First-principles data

| Formula | Symmetry | Case | Method | Remark | Result | observed |
|---|---|---|---|---|---|---|
| In3Zr | I4/mmm | - | LDA | - | frequency of the lowest Γ-point optical mode (negative values denote imaginary frequencies) 78.22 1/cm | - |
| AsBi3Ga3In | Amm2 | +0.5% biaxial strain parallel to (001) | r²SCAN | without LO-TO splitting | maximum zone-center phonon frequency (no LO-TO splitting) 212 1/cm | - |
| CdFO2Sb | P21/m | - | r²SCAN | - | orientationally averaged effective hole mass (harmonic average) 0.864 m_e | - |
| CdMgS4Zn2 | R3m | - | DSH | - | calculated minimum direct band gap 3.607 eV | - |
| AgHg2InS4 | Cm | - | GAM | - | atomic volume 27 Å3/atom | - |
| AgAuIn2 | P4/mmm | at a pressure of 10 GPa | r²SCAN | - | density of states N(E) averaged over approximately EF ± 0.2 eV 0.257 states/eV per atom | - |
| MoPt2Zn | P4/mmm | - | r²SCAN | - | frequency of the lowest Γ-point optical mode (negative values denote imaginary frequencies) 90.08 1/cm | - |
| Cu2NiSn | Amm2 | - | HSE06 | - | density of states N(E) averaged over approximately EF ± 0.2 eV 0.310 states/eV per atom | - |
| BIn2NP2 | Cm | ε_[001] = -2.25%, uniaxial | HISS | - | calculated E_gap 0.9 eV | - |
| AlN2Sc | C2/m | - | GGA-PBEsol | - | VRH shear modulus G 82.18 GPa; Hill Young's modulus EH 214.6 GPa; Poisson's ratio (Voigt–Reuss–Hill average) 0.306; longitudinal sound velocity vl (polycrystalline) 9.009 km/s; isotropic aggregate VS 4.767 km/s | - |
| N3Sc2Y | P21/m | - | r²SCAN | - | crystallographic density Dx 4.872 g/cm³; nearest-neighbor distance averaged over all atoms 2.267 Å; a-axis length 5.702 Å; b-axis lattice constant 3.284 Å; c-axis lattice parameter 8.040 Å; β (conventional cell) 90.01 degrees | - |
| La2TaNb3Ir4 | C222 | - | GGA-PBEsol | - | atomic volume 21 Å3/atom | - |
| CsFH | C2/m | at a pressure of 3 GPa | GGA-PBEsol | - | calculated minimum direct band gap 5.583 eV | - |
| GeS2Se6Sn3 | P3m1 | +0.8% biaxial strain parallel to (0001) | r2SCAN+D3(BJ) | without LO-TO splitting | maximum zone-center phonon frequency (no LO-TO splitting) 327 1/cm | - |
| Ti2InGa | P4/mmm | - | r²SCAN | - | atomic volume 17 Å3/atom | - |
| HgMg3Se3Te | R3m | - | LAK | - | ΔEf -1.0 eV/atom | - |
| Al7GaN8 | P3m1 | - | HSE06+BSE | - | BSE refractive index at 589 nm 2.188 | - |
| CsF6InZn | P312 | - | HSE06+BSE | - | binding energy of the first direct exciton 1.964 eV; first bright exciton energy EX 5.493 eV; BSE refractive index at 589 nm 1.492 | - |
| AgN2P | I-42d | at a pressure of 16 GPa | MS0 | - | calculated minimum direct band gap 3.164 eV | - |
| BCRh6Y2 | Fm-3m | - | PBEsol+SOC | - | density of states N(E) averaged over approximately EF ± 0.2 eV 0.568 states/eV per atom | - |
| Hf4PtRh | P4/mmm | - | PET-MAD-S 1.6 (machine-learned potential) | - | VRH shear modulus G 47.95 GPa; Hill Young's modulus EH 128.3 GPa; single-crystal elastic constant C11 187.3 GPa; single-crystal elastic constant C12 120.4 GPa; single-crystal elastic constant C13 108.9 GPa; single-crystal elastic constant C33 150.8 GPa | - |
| Al3Ni2Rh | P4/mmm | - | PET-OMat-S (machine-learned potential) | without LO-TO splitting | maximum zone-center phonon frequency (no LO-TO splitting) 359 1/cm | - |
| Ca2CsKSb2 | P4mm | - | LDA | - | ΔEf -0.9 eV/atom | - |
| Si | Ia-3 | - | WC | - | calculated E_gap 0.0 eV | band gap = 0.03 eV (far-infrared transmission) |
| CuMoTi | P4/nmm | -0.75% biaxial strain parallel to (100) | LDA | - | density of states N(E) averaged over approximately EF ± 0.2 eV 0.537 states/eV per atom | - |
| K2S2Te | Cmc21 | - | HSE06 | - | calculated minimum direct band gap 1.923 eV | - |
| Lu3O8Y | Cm | - | MACE-MPA-0 (machine-learned potential) | - | ΔEf -3.2 eV/atom | - |
| pseudowollastonite-type O3SiSr | - | +1.6% biaxial strain parallel to (100) | PET-OMAD-S (machine-learned potential) | - | strain energy per atom 3.467 meV atom⁻¹; mean in-plane stress σ∥ (positive = tensile) 2.280 GPa | - |
| Ca3KSr2 | P4/mmm | - | HSE06 | - | calculated E_gap 0.0 eV | - |
| B2 FeSi | - | -1% biaxial strain parallel to (111) | HSE06 | without LO-TO splitting | maximum zone-center phonon frequency (no LO-TO splitting) 352 1/cm | unstrained FeSi (cubic, P213): highest zone-centre phonon = 466 cm⁻¹ (single crystal, 20 K, infrared reflectivity with Kramers-Kronig analysis) |
| CdCu2S2SeSiTe | P1 | - | HSE06 | - | crystallographic density Dx 5.018 g/cm³; nearest-neighbor distance averaged over all atoms 2.311 Å; a-axis length 5.712 Å; b-axis lattice constant 5.721 Å; c-axis lattice parameter 6.705 Å; average bond length from Se to its 4 closest atoms 2.491 Å | - |
| BaGe2LaSn2 | P-3m1 | - | r²SCAN | - | ρ0λ along c 71.47 10⁻¹⁶ Ω m² | - |